Calculated properties

orthorhombic BaCoGa2 in Cmcm; r2SCAN; Néel temperature TN: 169 K; Curie–Weiss temperature: -201 K; highest magnon speed: 52 km s⁻¹
ScHfFeRh in P4mm; r2SCAN; Néel temperature TN: 143 K; molecular-field ordering temperature: 195 K; Curie–Weiss temperature: 143 K; spin-wave bandwidth: 212 meV
ZrNbCr in Imma; r2SCAN (remark: With all its spins parallel, the crystal lies 131 meV per spin above this order in r2SCAN, which is far less than in the model. So its spins don't follow the model, and none of these values can be relied on); Néel temperature TN: 575 K; molecular-field ordering temperature: 1120 K; Curie–Weiss temperature: -1030 K; spin-wave bandwidth: 442 meV; highest magnon speed: 140 km s⁻¹; magnon velocity (minimum): 85 km s⁻¹
monoclinic RbCr3S5 in C2/m; r2SCAN; Néel temperature TN: 126 K; molecular-field ordering temperature: 290 K; Curie–Weiss temperature: 50 K
BaV6Se8 in R-3; r2SCAN (remark: With all its spins parallel, the crystal lies 142 meV per spin above this order in r2SCAN, which is far more than in the model. So its spins don't follow the model, and none of these values can be relied on); Néel temperature TN: 280 K; molecular-field ordering temperature: 562 K; Curie–Weiss temperature: 14 K; highest magnon speed: 23 km s⁻¹
tetragonal Ca2FeIr3Si4 in P-4m2; r2SCAN; Néel temperature TN: 177 K; molecular-field ordering temperature: 259 K; Curie–Weiss temperature: -206 K; spin-wave bandwidth: 161 meV; highest magnon speed: 54 km s⁻¹
hexagonal TiCoSi in P-62m; r2SCAN; Néel temperature TN: 199 K; molecular-field ordering temperature: 369 K; spin-wave bandwidth: 494 meV; highest magnon speed: 59 km s⁻¹
tetragonal ScHfFe2 in P4/mmm; r2SCAN (remark: With all its spins parallel, the crystal lies 10 meV per spin above this order in r2SCAN, which is far less than in the model. So its spins don't follow the model, and none of these values can be relied on); Néel temperature TN: 564 K; molecular-field ordering temperature: 840 K; spin-wave bandwidth: 771 meV; highest magnon speed: 91 km s⁻¹; magnon velocity (minimum): 50 km s⁻¹
YMoO3 in Pnma; r2SCAN; Néel temperature TN: 297 K; molecular-field ordering temperature: 425 K; Curie–Weiss temperature: -413 K; spin-wave bandwidth: 83 meV; highest magnon speed: 33 km s⁻¹; magnon velocity (minimum): 20 km s⁻¹
Ba4Ru3O10 in Cmce; r2SCAN; Néel temperature TN: 30 K; molecular-field ordering temperature: 185 K; Curie–Weiss temperature: -97 K; vs observed: Néel temperature 105 K (roughly)
spinel tricobalt tetraselenide; r2SCAN; Néel temperature TN: 229 K; molecular-field ordering temperature: 323 K; Curie–Weiss temperature: -273 K; spin-wave bandwidth: 65 meV; highest magnon speed: 29 km s⁻¹
rhombohedral Zr2Mo3Mn in R-3m; r2SCAN (remark: With all its spins parallel, the crystal lies 32 meV per spin above this order in r2SCAN, which is far more than in the model. So its spins don't follow the model, and none of these values can be relied on); Néel temperature TN: 246 K; molecular-field ordering temperature: 414 K; Curie–Weiss temperature: 311 K; spin-wave bandwidth: 169 meV; highest magnon speed: 13 km s⁻¹
hexagonal Ta6FeAs2 in P-62m; r2SCAN (remark: The state that began with all its spins parallel has lost its moments, and lies 0.99 meV per spin above this order in r2SCAN, which is far less than parallel spins do in the model. So its spins don't follow the model, and none of these values can be relied on); Néel temperature TN: 44 K; molecular-field ordering temperature: 65 K; Curie–Weiss temperature: -89 K
orthorhombic Sc3S in Cmcm; r2SCAN; Néel temperature TN: 46 K; Curie–Weiss temperature: 42 K; highest magnon speed: 14 km s⁻¹
LaTiSb2 in P4/nmm; r2SCAN; Néel temperature TN: 165 K; molecular-field ordering temperature: 312 K; Curie–Weiss temperature: 304 K; spin-wave bandwidth: 322 meV
tetragonal NiRh2Ir in I4/mmm; r2SCAN (remark: With all its spins parallel, the crystal lies 6.2 meV per spin above this order in r2SCAN, which is far less than in the model. So its spins don't follow the model, and none of these values can be relied on); Néel temperature TN: 91 K; molecular-field ordering temperature: 144 K; Curie–Weiss temperature: 14 K; spin-wave bandwidth: 90 meV; highest magnon speed: 31 km s⁻¹
MoCr2Ir5 in Fmm2; r2SCAN; Néel temperature TN: 680 K; highest magnon speed: 110 km s⁻¹
tetragonal NiRuRhPt in I-4m2; r2SCAN (remark: The state that began with all its spins parallel has lost its moments, and lies 4.9 meV per spin above this order in r2SCAN, which is far less than parallel spins do in the model. So its spins don't follow the model, and none of these values can be relied on); Néel temperature TN: 68 K; molecular-field ordering temperature: 95 K; Curie–Weiss temperature: -64 K; spin-wave bandwidth: 98 meV; highest magnon speed: 56 km s⁻¹
Zr3MnAl3Ge2 in P-62m; r2SCAN; Néel temperature TN: 224 K; molecular-field ordering temperature: 493 K; spin-wave bandwidth: 281 meV; highest magnon speed: 160 km s⁻¹
YSc2Cu in Pnma; r2SCAN; Néel temperature TN: 101 K; molecular-field ordering temperature: 128 K; Curie–Weiss temperature: 71 K; spin-wave bandwidth: 147 meV; highest magnon speed: 25 km s⁻¹; magnon velocity (minimum): 14 km s⁻¹
AgMnS2 in P-1; r2SCAN; Néel temperature TN: 104 K; molecular-field ordering temperature: 145 K
tetragonal Cs3Ru2OCl10 in I4/mmm; r2SCAN; Néel temperature TN: 38 K
Rb2MnBrCl5 in I4mm; r2SCAN+U+rVV10; Néel temperature TN: 11 K; molecular-field ordering temperature: 16 K; spin-wave bandwidth: 3.4 meV; highest magnon speed: 2.5 km s⁻¹; magnon velocity (minimum): 1.2 km s⁻¹
orthorhombic La2MnRhSi4 in Amm2; r2SCAN; Néel temperature TN: 188 K; molecular-field ordering temperature: 333 K; spin-wave bandwidth: 61 meV
orthorhombic CoFeF5 in Immm; r2SCAN+U; Néel temperature TN: 132 K; spin-wave bandwidth: 40 meV; highest magnon speed: 13 km s⁻¹; magnon velocity (minimum): 2.1 km s⁻¹
orthorhombic MnSn2Se3 in Pnma; r2SCAN; Néel temperature TN: 62 K; molecular-field ordering temperature: 206 K
cubic YCu4Co3O12 in Im-3; r2SCAN; Néel temperature TN: 502 K; Curie–Weiss temperature: -214 K; spin-wave bandwidth: 345 meV; highest magnon speed: 28 km s⁻¹
monoclinic manganese selenophosphate in C2/m; r2SCAN; Néel temperature TN: 89 K; molecular-field ordering temperature: 151 K; Curie–Weiss temperature: -181 K; spin-wave bandwidth: 16 meV; highest magnon speed: 9.5 km s⁻¹; magnon velocity (minimum): 1.0 km s⁻¹; vs observed: MnPSe3 (R-3): Néel temperature 74 K, Curie-Weiss temperature -201 K, highest magnon energy 8.5 meV (at 15 K, by inelastic neutron scattering, on a powder)
monoclinic Cr2NiIr2 in C2/m; r2SCAN; Néel temperature TN: 423 K; molecular-field ordering temperature: 602 K; Curie–Weiss temperature: -910 K; spin-wave bandwidth: 224 meV; highest magnon speed: 96 km s⁻¹; magnon velocity (minimum): 67 km s⁻¹
tetragonal V4MoMn in P4/mmm; r2SCAN; Néel temperature TN: 877 K; highest magnon speed: 72 km s⁻¹
Ti2VZn in P4/mmm; r2SCAN; Néel temperature TN: 309 K; molecular-field ordering temperature: 614 K; Curie–Weiss temperature: -329 K; spin-wave bandwidth: 287 meV; highest magnon speed: 35 km s⁻¹
RuNb3S6 in P6322; r2SCAN; Néel temperature TN: 23 K; molecular-field ordering temperature: 29 K; spin-wave bandwidth: 58 meV